DFT results

Q: What does revPBE give for NbAu7 in Im-3m?
A: The energy of formation is 0.18 eV per atom.

Task: estimate the r2SCAN result for Zr2TiSiO8 in Cmmm (remark: doubtful: it includes the strain energy of another functional's geometry).
Answer: energy of formation -3.26 eV per atom

Q: What does LDA give for Ga2PSb in Cm (lattice parameters set to In2PSb values)?
A: The density of states within about 0.2 eV of the Fermi level is 0.359 states/eV per atom.

Task: estimate the SevenNet-0+D3(BJ) (machine-learned potential) result for Sr2InTaO6 in C2/m.
Answer: energy of formation -2.81 eV per atom

Q: What does PBEsol give for a sheet of WMoO6 (remark: doubtful)?
A: The mean electron mass is 0.56 electron masses.

Task: estimate the LDA result for ZrTiGe2 in P4/mmm.
Answer: energy of formation -0.65 eV per atom

Task: estimate the CHGNet 0.3.0 (machine-learned potential) result for InAl3NAs3 in Cm (+3% (001) biaxial strain, out-of-plane dimension fixed).
Answer: energy relative to the unstrained cell 13.15 meV/atom and mean in-plane stress, positive in tension 3.136 GPa

Task: estimate the PBEsol result for ZnAl2ZrN4 in Pm.
Answer: mean distance from the Zr site to its 4 nearest neighbours 2.050 Å

Q: What does HSEsol give for PbCl2-type ThO2?
A: The calculated smallest direct gap is 4.962 eV.
When ThO2 (Fm-3m) is measured, the band gap is 5.75 eV.

Task: estimate the GW (G0W0@PBE) result for h-ScN in P6_3/mmc.
Answer: calculated smallest direct gap 2.236 eV
Experimentally, ScN (rock-salt, Fm-3m) has a smallest direct gap of 2.1 eV.

Task: estimate the PW91 result for W9Zr in P-6m2 (remark: doubtful: it includes the strain energy of another functional's geometry).
Answer: energy of formation 0.51 eV per atom

Q: What does PBE give for tetragonal HfO2 (biaxially strained by +1.6% in the (001) plane)?
A: The volume is 11.6 Å³ per atom.
In experiments on unstrained HfO2 (P21/c), the volume is 11.53 Å³/atom (diffraction).

Q: What does GW (G0W0@PBE) give for zinc-blende BP in F-43m (biaxially strained by -4.5% in the (111) plane)?
A: The calculated band gap is 1.30 eV.
Measurements on unstrained BP (adamantine, F-43m) find a band gap of 2.0 eV (300 K).

Q: What does PBEsol give for TiCo2Al in P4/mmm?
A: The volume is 12.0 Å³ per atom.

Q: What does r2SCAN give for Hf3Si5C4Ge4 in P3m1 (external pressure of 5 GPa)?
A: The volume is 16.5 Å³ per atom.

Task: estimate the LDA result for In2Ga2AlN5 in R3m (+1% axial strain in the [11-20] direction).
Answer: lattice constant a 3.058 Å, lattice constant c 37.73 Å, density 7.548 g/cm³, mean distance to the nearest neighbour 2.134 Å, shortest distance from Ga to its first shell of neighbours 2.095 Å and longest distance from Ga to its first shell of neighbours 2.162 Å